DFT results

PET-OMat-S (machine-learned potential) run on HoNiGe2 (space group Cmcm, no. 63) finished: volume = 17.7 Å³ per atom
MACE-MPA-0 (machine-learned potential) run on Zr4CoAg3 (space group P4/mmm, no. 123) finished: volume = 19.1 Å³ per atom
r²SCAN run on ZnTe (space group P42/mnm) finished: volume = 30.1 Å³ per atom [lab value: ZnTe (F-43m): volume 28.22 Å³/atom (diffraction)]
PBEsol run on Ba4ZnAg2Al (space group Pmm2, no. 25) finished: volume = 34.2 Å³ per atom
N12 run on Ti6NbMoCo4 (space group I4/mmm, no. 139) finished: volume = 13.8 Å³ per atom
PBEsol run on Ti2RhSi2 (space group P4/mbm, no. 127) finished: volume = 14.3 Å³ per atom
LDA run on MgIrLi2 (space group Fmmm) finished: volume = 13.8 Å³ per atom
PBEsol run on In2GaSb3 (space group Imm2, no. 44) finished: volume = 32.5 Å³ per atom
r2SCAN+rVV10 run on Pb2Sn2S3Te (space group Amm2, no. 38) finished: volume = 26.7 Å³ per atom
r2SCAN+rVV10+SOC run on Y3Pt2AgIn3 (space group P-62m, no. 189) finished: volume = 21.7 Å³ per atom
r²SCAN run on Rb2NaP (space group P6_3/mmc, no. 194) finished: volume = 33.9 Å³ per atom
PBEsol run on Zr6ON (space group P312, no. 149) finished: volume = 17.6 Å³ per atom
PBEsol run on AgF (space group P6_3/mmc, no. 194) finished: volume = 13.6 Å³ per atom [lab value: AgF (Fm-3m): volume 14.89 Å³/atom (diffraction)]
PBEsol run on Hf2As (space group P4/nmm, no. 129) finished: volume = 18.6 Å³ per atom
PET-OMat-S (machine-learned potential) run on CuAl2Se4 (space group I-42m, no. 121) finished: volume = 23.9 Å³ per atom
EAM (force field) run on L12 FePt3 finished: volume = 13.9 Å³ per atom [lab value: volume 14.42 Å³/atom (diffraction)]
PBEsol run on MgHg3S4 (space group P-4m2, no. 115) (remark: doubtful: two programs disagree under PBEsol) finished: volume = 24.8 Å³ per atom
PBEsol run on BaMg2Te2S (space group Imm2) finished: volume = 28.7 Å³ per atom
r²SCAN run on Zr4Zn2ON (space group Amm2, no. 38) finished: volume = 15.5 Å³ per atom
vdW-DF-cx run on HfZrSe2Te2 (space group Cm, no. 8) finished: volume = 26.9 Å³ per atom
r²SCAN run on Ti4Ag3Au5 (space group Imm2, no. 44) finished: volume = 17.3 Å³ per atom
CHGNet 0.3.0 (machine-learned potential) run on VP (space group I4_1md, no. 109) finished: volume = 13.3 Å³ per atom [lab value: VP (P63/mmc): volume 13.62 Å³/atom (diffraction)]
r²SCAN run on CuMgP2O7 (space group C2/c, no. 15) finished: volume = 10.7 Å³ per atom
r²SCAN run on Zr3O2 (space group R-3c, no. 167) finished: volume = 14.4 Å³ per atom
LDA run on Al2PAs (space group P4/mmm) finished: volume = 16.7 Å³ per atom
r²SCAN run on SrMgH4 (space group Cmc2_1, no. 36) finished: volume = 12.4 Å³ per atom
PET-MAD-S 1.6 (machine-learned potential) run on Ti3Pd3SiGe2 (space group P-62m) finished: volume = 15.2 Å³ per atom
PBEsol run on Pb3ZrTiSnO9 (space group Cm, no. 8) finished: volume = 13.6 Å³ per atom
r2SCAN+D3(BJ)-ATM run on Cd5ZnO6 (space group C2/m, no. 12) finished: volume = 12.4 Å³ per atom
r²SCAN run on AgIn2PTe2 (space group I-4m2) finished: volume = 31.0 Å³ per atom
HSE06 run on La2Rh3Hg (space group R-3m, no. 166) finished: volume = 20.1 Å³ per atom
PBEsol run on MgMnGe (space group P4/nmm, no. 129) finished: volume = 15.7 Å³ per atom [lab value: volume 17.21 Å³/atom (diffraction)]